Crystal  Theory  Mean atomic volume [A^3/atom]  experiment
1T-platinum disulfide  r²SCAN+D3(BJ)  18.5  volume = 18.26 Å³/atom (diffraction)